First-principles data

Q: What does PBE give for Zn₂SnSiN₄ (I4̄)?
A: The unit cell dimension a is 4.637 Å, the cell length c is 9.025 Å, the density is 5.708 g/cc, the avg. NN distance rNN is 1.884 Å and the mean Zn–neighbor distance (4 nearest neighbors) is 2.073 Å.

Q: What does PBEsol give for In₂Al₂N₃P (Pmm2)?
A: The unit cell dimension a is 3.416 Å, the lattice constant b is 3.531 Å and the cell length c is 9.850 Å.

Q: What does PBEsol give for a Sn atom occupying a Sb lattice site in In₃PAsSb (Imm2) (1 out of 5)?
A: The unit cell dimension a is 4.324 Å, the lattice constant b is 4.301 Å, the cell length c is 18.90 Å, the ⟨dNN⟩ (dopant site, 4-fold coordination) is 2.760 Å and the relative variation of the volume per atom is -0.034 %.

Q: What does PBE+D3(BJ) give for Ga₄Te₂SeS (P3m1)?
A: The unit cell dimension a is 3.897 Å and the cell length c is 16.12 Å.

Q: What does r2SCAN give for an atomically thin sheet of GaTe?
A: The unit cell dimension a is 4.097 Å, the lattice constant b is 23.63 Å, the avg. NN distance rNN is 2.547 Å, the z_max − z_min of the atomic positions is 5.389 Å and the mean Te–neighbor distance (3 nearest neighbors) is 2.675 Å.

In the lab, Tl2WCl6 (Fm-3m) shows a = 9.87 Å (K2PtCl6 type).
Q: What does PBE give for Tl₂WCl₆ (Fm3̄m)?
A: The unit cell dimension a is 10.07 Å.

Q: What does PBEsol give for MgZnO2 (P3m1)?
A: The unit cell dimension a is 3.263 Å and the cell length c is 15.40 Å.

Q: What does PBE give for Nb₂AsP (Imm2)?
A: The unit cell dimension a is 3.385 Å, the lattice constant b is 3.433 Å, the cell length c is 11.60 Å, the density is 7.186 g/cc, the avg. NN distance rNN is 2.567 Å and the closest atom–atom distance is 2.540 Å.

Task: estimate the PBEsol result for an Al atom occupying a Si lattice site in WGeSi (C2/m) (1 out of 12).
Answer: unit cell dimension a 8.663 Å, lattice constant b 3.260 Å, cell length c 6.519 Å, ⟨dNN⟩ (dopant site, 10-fold coordination) 2.683 Å and relative variation of the volume per atom 0.387 %

Q: What does PBEsol give for InGaPAs (Pmm2)?
A: The unit cell dimension a is 4.050 Å, the lattice constant b is 4.076 Å, the cell length c is 5.800 Å, the density is 5.037 g/cc, the avg. NN distance rNN is 2.449 Å and the mean Ga–neighbor distance (4 nearest neighbors) is 2.429 Å.

Task: estimate the r2SCAN result for a Ga atom occupying a Si lattice site in WTiSi₂ (P6̄m2) (x_Ga = 12.5%).
Answer: unit cell dimension a 2.953 Å, cell length c 7.904 Å, ⟨dNN⟩ (dopant site, 12-fold coordination) 2.824 Å and relative variation of the volume per atom 0.618 %

When unstrained MoSe2 (P63/mmc) is measured, a = 3.291, c = 12.937 Å (powder XRD).
Q: What does PBE+D3(BJ) give for MoSe₂ (P6₃/mmc) ((0001) biaxial strain, ε∥ = -2%)?
A: The unit cell dimension a is 3.213 Å and the cell length c is 12.82 Å.

Task: estimate the PBE result for a Si atom occupying an Al lattice site in LaYAl₂O₆ (R32) (1 out of 8).
Answer: unit cell dimension a 5.338 Å, cell length c 13.03 Å, ⟨dNN⟩ (dopant site, 6-fold coordination) 1.816 Å and relative variation of the volume per atom -0.804 %

Experimentally, KCl (cubic, Fm-3m) has a density of 1.984 g/cm³ (specific gravity).
Task: estimate the LDA result for KCl (Pm3̄m).
Answer: unit cell dimension a 3.640 Å, density 2.566 g/cc, avg. NN distance rNN 3.152 Å and mean K–neighbor distance (8 nearest neighbors) 3.152 Å

Q: What does r2SCAN give for a C atom occupying a B lattice site in YRu₃B₂ (P6/mmm) (x_C = 25%)?
A: The unit cell dimension a is 5.480 Å, the cell length c is 2.987 Å, the ⟨dNN⟩ (dopant site, 6-fold coordination) is 2.150 Å and the relative variation of the volume per atom is -1.157 %.

Task: estimate the PBEsol result for a Ge atom occupying a N lattice site (site 1 of 2) in β-Si₃N₄ (1 out of 16).
Answer: unit cell dimension a 7.869 Å, cell length c 2.904 Å, ⟨dNN⟩ (dopant site, 3-fold coordination) 2.172 Å and relative variation of the volume per atom 6.180 %

Task: estimate the PBEsol result for Au substituting for Hg in Mg2HgSeTe2 (I-4m2) (1 in 5).
Answer: unit cell dimension a 4.447 Å, cell length c 18.73 Å, ⟨dNN⟩ (dopant site, 4-fold coordination) 2.691 Å and relative variation of the volume per atom -0.949 %

Q: What does PBE give for Na₅AgO₂Te (P4/mmm)?
A: The unit cell dimension a is 4.739 Å and the cell length c is 8.902 Å.

Q: What does PBE give for a Bi atom occupying a Te lattice site (site 1 of 4) in Pt₃Se₂Te₄ (Cm) (x_Bi = 12.5%)?
A: The unit cell dimension a is 12.70 Å, the lattice constant b is 4.011 Å, the cell length c is 8.834 Å, the ⟨dNN⟩ (dopant site, 3-fold coordination) is 2.796 Å and the relative variation of the volume per atom is 0.758 %.

Q: What does PBE+D3(BJ) give for BiSbSeTe₂ (R3m)?
A: The unit cell dimension a is 4.245 Å and the cell length c is 29.52 Å.

As measured, Ge (Fd-3m) has a = 5.658 Å (diamond cubic, high purity) and a density of 5.323 g/cm³ (at STP).
Task: estimate the PBE result for Ge.
Answer: unit cell dimension a 5.770 Å, density 5.023 g/cc, avg. NN distance rNN 2.498 Å and mean Ge–neighbor distance (4 nearest neighbors) 2.498 Å

Q: What does PBEsol give for B substituting for O in spinel LiTi2O4 (Fd-3m) (6.25% B)?
A: The unit cell dimension a is 8.414 Å, the ⟨dNN⟩ (dopant site, 4-fold coordination) is 2.059 Å and the relative variation of the volume per atom is 1.994 %.

Q: What does PBEsol give for a Zn atom occupying a Ga lattice site in In₂AlGaSb₄ (I4̄2m) (1 out of 4)?
A: The unit cell dimension a is 6.300 Å, the cell length c is 12.71 Å, the ⟨dNN⟩ (dopant site, 4-fold coordination) is 2.623 Å and the relative variation of the volume per atom is -0.421 %.

Q: What does PBEsol give for PtCo₂Ni (P3m1)?
A: The unit cell dimension a is 2.596 Å and the cell length c is 8.136 Å.